Computed values

DFT (PBEsol) run on ordered Cd0.5Hg0.5Se [P3m1] finished: mean atomic volume = 28.5 Å3/atom
DFT (PBEsol) run on Ga2Al3As3Sb2 [Imm2] finished: mean atomic volume = 25.2 Å3/atom
DFT-LDA run on KZn2Cd2As3 [R-3m] finished: mean atomic volume = 22.6 Å3/atom
r2SCAN+D3(BJ) run on MgAgI3 [R-3] finished: mean atomic volume = 33.3 Å3/atom
DFT-LDA run on Mg6ZnAl [Pm-3] finished: mean atomic volume = 19.4 Å3/atom
HSE12+SOC run on Cd3Zn2Se2Te3 [Imm2], (010)-plane biaxial strain: -2% finished: mean atomic volume = 29.3 Å3/atom
r2SCAN+rVV10+SOC run on CsAg2RhF6 [R-3], [11-20] axis strained uniaxially by +0.8% finished: mean atomic volume = 17.1 Å3/atom
SevenNet-0 (machine-learned potential) run on Zr2AlC [R3m] finished: mean atomic volume = 17.6 Å3/atom
SG4 run on Sc2SiSe [C2/m] finished: mean atomic volume = 19.7 Å3/atom
SevenNet-0 (machine-learned potential) run on Sc2Mn3Fe [R-3m] finished: mean atomic volume = 13.9 Å3/atom
DFT (PBEsol) run on HfTi3CN3 [Pm-3m] finished: mean atomic volume = 10.0 Å3/atom
BEEF-vdW run on Hf2NbRu2Cu [P4mm] finished: mean atomic volume = 16.7 Å3/atom
HISS run on Ta2W5 [I4/mmm] finished: mean atomic volume = 16.3 Å3/atom
vdW-DF3-opt2 run on La2SSeH2 [P-3m1] finished: mean atomic volume = 18.6 Å3/atom
DFT (PBEsol) run on SrCaZrPbO6 [R3], [1-100] axis strained uniaxially by +0.8% finished: mean atomic volume = 14.0 Å3/atom
WC run on SiC [P42/mnm] finished: mean atomic volume = 10.8 Å3/atom; vs experimental value: SiC (51-layer polytype, R3m): volume 10.34 Å³/atom (diffraction)
SevenNet-0 (machine-learned potential) run on dimanganese boride [I4/mcm] finished: mean atomic volume = 8.8 Å3/atom; vs experimental value: volume 9.29 Å³/atom (diffraction)
optB88-vdW run on Ag2TeI4 [I4/m] finished: mean atomic volume = 37.3 Å3/atom
MACE-MPA-0 (machine-learned potential) run on Ca4AsSe2Cl [I4/mmm] finished: mean atomic volume = 26.6 Å3/atom
PBEsol+D3(BJ) run on CaB2C2 [I4/mcm] finished: mean atomic volume = 10.1 Å3/atom
SevenNet-0 (machine-learned potential) run on strontium zinc oxide [R-3m], (0001)-plane biaxial strain: -1.2% finished: mean atomic volume = 19.3 Å3/atom; vs experimental value: unstrained SrZnO2 (Pnma): volume 13.90 Å³/atom (diffraction)
HSE06 hybrid DFT run on Hg2SnSiBi4 [I-4] finished: mean atomic volume = 36.0 Å3/atom
DFT (PBEsol) run on Ge9Si5 [R3m] finished: mean atomic volume = 21.7 Å3/atom
MACE-MPA-0 (machine-learned potential) run on Zn2SnSiAs2P2 [P1] finished: mean atomic volume = 22.7 Å3/atom
HISS run on CoAl4 [R-3m] finished: mean atomic volume = 15.0 Å3/atom
r2SCAN meta-GGA run on CuIn2BiSe2 [I-4m2] finished: mean atomic volume = 28.9 Å3/atom
PET-MAD-S 1.6 (machine-learned potential) run on TaNb2Mo3 [P4/mmm] finished: mean atomic volume = 16.8 Å3/atom
PET-OMat-S (machine-learned potential) run on MgSr2Al7 [P-4m2] finished: mean atomic volume = 23.0 Å3/atom
r2SCAN meta-GGA run on Ba3Rh6ZnCd2 [C2/m] finished: mean atomic volume = 24.9 Å3/atom
SevenNet-0 (machine-learned potential) run on ordered In0.5Al0.5N [I-42d] finished: mean atomic volume = 13.1 Å3/atom
DFT (PBEsol) run on Na2CaHfTe4 [P2/m] finished: mean atomic volume = 29.6 Å3/atom
HSE06 hybrid DFT run on CaMnRhP2 [I-4m2], [100] axis strained uniaxially by -0.5% finished: mean atomic volume = 15.1 Å3/atom